DFT results

* rhombohedral Sn3SSe5 [#146], sheared by +3.6% between the [1-100] and [11-20] axes: GW (G0W0 from HSE06) computed smallest direct gap 1.651 eV; vs lab value: unstrained Sn3SSe5 (alloy, P-3m1): optical gap = 1.41 eV (300 K, piezoreflectance)
* tetragonal AgSbF4 [#123]: PBEsol+D4 energy of formation -1.8 eV/atom
* GaAl2B2N5 [Imm2]: optPBE-vdW volume 9 Å³/atom
* monoclinic ordered Hf3Ta0.5Nb0.5Al2 [#12]: DFT-PBEsol computed band gap 0.0 eV
* PbZnS2 [Pmn21]: vdW-DF-cx mean electron mass 0.28 m_e
* tetragonal InGa2P2As [#119], at p = 1.5 GPa: evGW0@r2SCAN computed smallest direct gap 1.849 eV
* Cd4STe3 [Cm]: sX-LDA computed band gap 0.9 eV
* beta-GaSe [#194]: DSH computed band gap 2.1 eV; vs lab value: band gap = 2.0 eV
* eta-Mn3N2: PET-OMat-S (machine-learned potential) volume 10 Å³/atom
* monoclinic ordered GeS1.5Se0.5 [#6], ε_biax = -1% in the (100) plane: r2SCAN+rVV10 (remark: without LO-TO splitting) top optical phonon 388 cm-1
* monoclinic strontium lead sulfide SrPb5S6 [#12]: DFT (r2SCAN) energy of formation -1.0 eV/atom
* MgCdO2 [R3m]: SOGGA lowest optical phonon at the zone centre (negative if imaginary) 81.07 cm⁻¹
* rhombohedral ordered Ge0.625Si0.375 [#160]: HSEsol (remark: without LO-TO splitting) top optical phonon 421 cm-1
* zincblende CdS: r2SCAN+D3(BJ)-ATM volume 25 Å³/atom; vs lab value: volume = 24.81 Å³/atom (diffraction)
* orthorhombic ordered Sn0.5Ge0.2Si0.3 [#44], ε_biax = -1.6% in the (100) plane: DFT (r2SCAN) lattice constant a 4.307 Å, lattice constant b 4.208 Å, lattice constant c 29.98 Å, density 5.032 g/cm³, mean distance to the nearest neighbour 2.565 Å, shortest distance from Si to its first shell of neighbours 2.437 Å
* rhombohedral bismuth aluminum oxide BiAlO3 [#148]: DFT (r2SCAN) volume 15 Å³/atom
* tetragonal rubidium potassium magnesium oxide RbKMgO2 [#107]: MACE-MPA-0 (machine-learned potential) volume 24 Å³/atom
* Hf2Ti2As [P-3m1]: WC (remark: doubtful: it includes the strain energy of another functional's geometry) energy of formation -0.2 eV/atom
* cubic Ag8B3C [#221]: PET-OMAD-S (machine-learned potential) shear modulus (Hill average) 44.49 GPa, Young's modulus (Hill average) 120.3 GPa, highest zone-centre vibration of the computed cell 364.3 cm⁻¹, Poisson's ratio (Hill average) 0.352, longitudinal speed of sound in a polycrystal 4.672 km/s, transverse speed of sound in a polycrystal 2.232 km/s
* tetragonal lanthanum lutetium niobium oxide LaLuNb2O8 [#82]: SevenNet-0+D3(BJ) (machine-learned potential) (remark: without LO-TO splitting) top optical phonon 774 cm-1
* monoclinic calcium cadmium aluminum oxide CaCdAl8O14 [#5], +1.5% strain along the [010] axis, no transverse cell relaxation: DFT-PBEsol static permittivity 21
* Mg3Cu2Pb [P4/mmm]: hybrid DFT (HSE06) energy of formation -0.1 eV/atom
* monoclinic AgAl2S3I [#8]: hybrid DFT (HSE06) computed smallest direct gap 2.945 eV
* InAl3Ga2N6 [Cm]: DFT-PBEsol mean electronic relative permittivity 5.466, long-wavelength refractive index (mean over directions) 2.338